Calculated properties

Task: estimate the rMS-RPBEl result for cubic CuRuZn2 (space group Fm-3m).
Answer: theoretical energy band gap 0.00 eV

Task: estimate the HSE06 result for tetragonal CrNNb (space group P4/nmm) (+1% uniaxial strain along [001]).
Answer: theoretical energy band gap 0.00 eV

Q: What does HSEsol give for α-NaFeO2-type SrHfN2 (space group R-3m) (+2% biaxial strain in the (0001) plane, other dimensions held)?
A: The theoretical energy band gap is 1.20 eV.

Task: estimate the HSE06+D3 result for tetragonal BCl (space group P4_2/nmc).
Answer: theoretical energy band gap 4.31 eV

Task: estimate the BLYP result for tetragonal CdMgS2 (space group P-4m2).
Answer: theoretical energy band gap 1.91 eV

Q: What does PBE0 give for cubic titanium orthosilicate (space group F-43m) (+3% biaxial strain in the (001) plane)?
A: The theoretical energy band gap is 6.27 eV.

Q: What does PBEsol+SOC give for CoAgNi4Ga2 (space group I4/mmm)?
A: The theoretical energy band gap is 0.00 eV.

Task: estimate the HSE06 result for zinc oxide.
Answer: theoretical energy band gap 2.34 eV
In the lab, ZnO (P63mc) shows a band gap of 3.2 eV (bulk).

Task: estimate the HSE06 result for Ca2CuSnN (space group P4/mmm).
Answer: theoretical energy band gap 0.00 eV

Q: What does LDA give for cubic Co2GeMn (space group Fm-3m) (-4.5% biaxial strain in the (001) plane)?
A: The theoretical energy band gap is 0.00 eV.
Experimentally, unstrained Co2GeMn (L21 Heusler, Fm-3m) has a band gap of 0 eV (metallic, no gap).

Task: estimate the PBEsol result for BaNiSnGe2 (space group I4mm).
Answer: theoretical energy band gap 0.00 eV

Q: What does WC give for monoclinic KPb2RbS3 (space group Cm)?
A: The theoretical energy band gap is 1.25 eV.

Q: What does HSE12s give for tetragonal IrPdTi6 (space group I4/mmm)?
A: The theoretical energy band gap is 0.00 eV.

Q: What does HSE06 give for Fe8Co2GaSn (space group I4/mmm) (remark: doubtful: it relaxed to a cell whose proportions differ from the given one's by over 8%)?
A: The theoretical energy band gap is 0.00 eV.

Task: estimate the PBEsol result for Y2Se3 (space group R-3c) (on the lattice of Sc2Se3).
Answer: theoretical energy band gap 1.56 eV

Q: What does HSE06 give for PdAu4Sn (space group C2/m) (+0.75% biaxial strain in the (010) plane)?
A: The theoretical energy band gap is 0.00 eV.